Simulation summary

TiMnTe4 in P-3m1; LDA (VWN); electronic density of states near the Fermi level (within about 0.2 eV) 0.625 states/eV per atom; degree of spin polarisation around E$_{F}$ -26.65 %; highest spin magnetic moment among all atomic sites 2.732 μB
Ag$_{3}$CuSe$_{2}$ in R32; SevenNet-l3i5 (machine-learned potential); bulk elastic modulus 39 GPa
CsMg$_{2}$Cu$_{2}$As$_{3}$ in Pmmm; MACE-MPA-0 (machine-learned potential); V/N 24.7 Å³/atom
Ti$_{2}$Pt$_{8}$Zn$_{3}$InGa$_{2}$ in I4/mmm; PET-OMat-S (machine-learned potential); formation energy per atom -0.62 eV atom⁻¹
Ag$_{5}$PO$_{4}$F$_{2}$ in Amm2, under uniaxial strain of -3% in the [100] direction; SOGGA; strain energy 2.773 meV atom⁻¹; uniaxial stress σ (positive in tension) -2.388 GPa
ScBi$_{3}$Sb$_{2}$S$_{9}$ in P3m1; HSE06+D3; density ρ 5.349 g/cm3; nearest-neighbor distance averaged over all atoms 2.690 Å; a-axis length 3.909 Å; length of lattice vector c 28.24 Å; avg. 1NN shell distance (S site) 2.774 Å
NaCu$_{4}$S$_{4}$ in P$\bar{3}$m1; DFT-PBEsol; formation energy per atom -0.42 eV atom⁻¹
Na6CdSn2 in C2/m, -3% biaxial strain in the (100) plane; DFT-PBEsol; theoretical E$_{g}$ 0.00 eV
Sr₂TiIrO₆ in C2/m, no. 12, at the lattice parameters of Sr₂HfIrO₆; DFT-HSE06; electronic density of states near the Fermi level (within about 0.2 eV) 0.362 states/eV per atom
AgAlSe$_{2}$ in R3m; DFT-r2SCAN; V/N 25.1 Å³/atom; vs experimental value: AgAlSe2 (I-42d): volume 23.83 Å³/atom (diffraction)
K$_{3}$Na$_{2}$AuO$_{2}$Te in P$\bar{4}$m2, (001) in-plane biaxial strain of -2%; DFT-HSE06; theoretical lowest direct bandgap 2.884 eV; hole effective mass m$_{h}$* harmonically averaged over directions 1.004 m₀; strain energy 3.669 meV atom⁻¹; mean in-plane stress (negative in compression) -1.128 GPa
GdTe2 in P4/nmm, +2% uniaxial strain along [001]; mBEEF; magnetic moment 2.33 μB/atom
omega-phase Ti, under uniaxial strain of -0.5% in the [0001] direction; HSE12s; theoretical E$_{g}$ 0.00 eV; vs experimental value: unstrained Ti (hexagonal): band gap 0 eV (a metal, no gap)
CrHfCN in R3m; DFT-PBEsol (remark: not the ground state); magnetic moment 0.56 μB/atom
La$_{4}$Al$_{2}$O in I4/mmm, strained +2.4% in shear between [110] and [001]; HISS; theoretical E$_{g}$ 0.00 eV
Cu$_{3}$CS$_{4}$ in I$\bar{4}$2m, under uniaxial strain of +1% in the [001] direction; r²SCAN-L (remark: doubtful: the average over energy may be far from the value at the Fermi level itself, and can even change the other way); electronic density of states near the Fermi level (within about 0.2 eV) 0.650 states/eV per atom